Calculated properties

CsLaV₂O₇ in No. 123; PBE+U; unit-cell parameter a 3.772 Å; c-axis lattice parameter 11.07 Å
TaW4GeSi9 in I4mm; DFT (PBE); ΔEf -0.3 eV per atom
Cd₃SSeTe in No. 44; DFT (PBE); volume per atom 31 Å³ per atom
ordered CsTlBr₁.₅Cl₁.₅ in No. 42; DFT (r2SCAN); longest Cl bond length in the first coordination shell 2.978 Å
BiSbSTe₂, two-dimensional (2D) nanosheet; TPSS; electron affinity (EA) 4.4 eV
ordered Al₀.₅In₀.₅GaO₃ in No. 164, (101̄0) in-plane biaxial strain of -0.75%; HSE06@PBE; calculated smallest direct gap 3.635 eV
TiHf2NbSi4 in Pmmm, +0.8% biaxial strain in the (100) plane; DFT (PBEsol); longest Si bond length in the first coordination shell 3.038 Å; εzz (z normal to the (100) plane) -0.711 %
ordered W₀.₂₅Mo₀.₇₅Se₀.₂₅Te₁.₇₅, two-dimensional (2D) nanosheet, ε_biax = +0.5% in plane; DFT (PBE); average DOS within approximately ±0.2 eV of the Fermi level 0.263 states/eV per atom
Fe₃Co₂Ni in No. 123; WC; average DOS within approximately ±0.2 eV of the Fermi level 1.045 states/eV per atom; spin polarization P close to the Fermi level -73.38 %; maximum local spin moment 2.706 μB
gamma-CuBr in F-43m, +1.6% uniaxial strain along [110]; DFT (PBEsol); volume per atom 22 Å³ per atom; vs experimental value: unstrained CuBr (F-43m): volume 23.09 Å³/atom (diffraction)
MoSeTe in P-6m2; rev-vdW-DF2 (remark: doubtful); harmonic mean of the directional hole effective masses 0.905 m_0
corundum-type In₂O₃ in No. 167; DFT (PBEsol); unit-cell parameter a 5.518 Å; c-axis lattice parameter 14.55 Å; ρ_calc 7.209 g cm⁻³; average nearest-neighbor distance 2.133 Å; vs experimental value: a = 5.49, c = 14.52 Å (corundum type), density 7.31 g/cm³ (rhombohedral, calculated from the unit cell)
MnNi₄ in No. 166; MACE-MPA-0 (machine-learned potential); bulk elastic modulus 169 GPa
TaSTe in No. 187; rVV10; average DOS within approximately ±0.2 eV of the Fermi level 1.164 states/eV per atom
thortveitite-type Mg2As2O7 in C2/m; DFT (PBEsol); volume per atom 12 Å³ per atom; vs experimental value: volume 11.77 Å³/atom (diffraction)
Ag₂Cu₃NiAl₂ in No. 160, at 3 gigapascals; DFT (r2SCAN); calculated E_gap 0.0 eV